Simulation summary

| compound | symmetry | case | method | frequency of the strongest IR mode between 770 and 1250 cm⁻¹ [cm^-1] | integrated intensity of the strongest infrared band in the 770–1250 cm⁻¹ region [km/mol per formula unit] | ΣI_IR/V (770–1250 cm⁻¹) [km/mol per Å³] | fraction of the full-spectrum IR intensity in the strongest line between 770 and 1250 cm⁻¹ [%] | maximum phonon frequency ω<sub>max</sub> at the Gamma point (no NAC) [cm^-1] | measured |
|---|---|---|---|---|---|---|---|---|---|
| zirconium silicate | I4<sub>1</sub>/amd | window: 770 1250 | PBEsol | 849 | 2574 | 55.70 | 41 | 993 | highest zone-centre phonon = 1008 cm⁻¹ (zircon, tetragonal, Raman spectroscopy) |